{"formula": "monoclinic SnPtS4", "sg": "No. 10", "case": "-2% biaxial strain parallel to (100)", "xc": "PBE+D3(BJ)", "strain-induced change in total energy [meV atom⁻¹]": 9.166, "average in-plane normal stress (+ tensile, − compressive) [GPa]": -3.672}
{"formula": "B1 PbS", "case": "-1% biaxial strain parallel to (001)", "xc": "PET-OMat-S (machine-learned potential)", "remark": "without LO-TO splitting", "highest phonon wavenumber at q = 0 (without LO–TO splitting) [cm^-1]": 65, "expt.": "unstrained PbS (Fm-3m): highest zone-centre phonon 65 cm⁻¹ (at 300 K)"}